Crystal; Symmetry; Functional; Shear modulus (isotropic average) [GPa]; Aggregate Young's modulus [GPa]; Isotropic Poisson's ratio; Elastic stiffness constant C11 [GPa]; Elastic stiffness constant C12 [GPa]; Elastic stiffness constant C13 [GPa]; experimental value
cubic CeB₆ (cerium hexaboride); Pm3̄m; optB86b-vdW; 122; 297; 0.215; 486; 17.6; 17.6; C11 = 472 GPa (experiment of Nakamura et al. 1994), C12 = 16 GPa (single crystal, 200 K, ultrasonic)